| Formula | Space group | System | Theory | Remark | Result | experimental value |
|---|---|---|---|---|---|---|
| Ca5B3O9F | #8 | ε_[010] = -0.75%, uniaxial | r2SCAN | - | longest F–neighbour distance in the first coordination sphere 2.455 angstrom; average transverse strain 0.202 % | - |
| Sr2AgAuAsPO8 | #38 | - | r2SCAN0+SOC | - | V/N 14 Å³/atom | - |
| Sr2Ag8ZnHg | P-6m2 | - | PBEsol | without LO-TO splitting | maximum zone-center phonon frequency (no LO-TO splitting) 216 cm-1 | - |
| Al2Ga2TeSSe4 | #6 | - | TASK | - | calculated band-gap energy 1.6 eV | - |
| Cd3Be3Se4Te2 | #156 | - | r2SCANh | - | calculated Eg (direct) 1.361 eV | - |
| Ga2Al2AsP2Sb | #35 | - | HISS | - | calculated band-gap energy 1.4 eV | - |
| LiK2BiBr6 | #146 | - | HISS | - | bulk modulus 15 GPa | - |
| AgSnGaF6 | #143 | ε_biax = +3% in the (0001) plane | r2SCAN | doubtful: two programs disagree under PBEsol | length of lattice vector c 4.446 angstrom; average nearest-neighbor distance 2.021 angstrom; longest Ag–neighbour distance in the first coordination sphere 2.601 angstrom | - |
| Ta4C2Se2TeS | #8 | - | r2SCAN+D3(BJ) | - | average bond length from Te to its 3 closest atoms 2.816 angstrom; average bond length from S to its 3 closest atoms 2.490 angstrom | - |
| Cd5SeTe4 | #160 | ε_biax = -2% in the (0001) plane | r2SCAN | without LO-TO splitting | maximum zone-center phonon frequency (no LO-TO splitting) 187 cm-1 | - |
| cubic potassium tantalate | - | optimized from Pm-3m input geometry | TM | - | V/N 13 Å³/atom | volume = 12.69 Å³/atom (298 K, diffraction) |
| MgTiRhTl | #216 | - | MS1 | - | calculated band-gap energy 0.5 eV | - |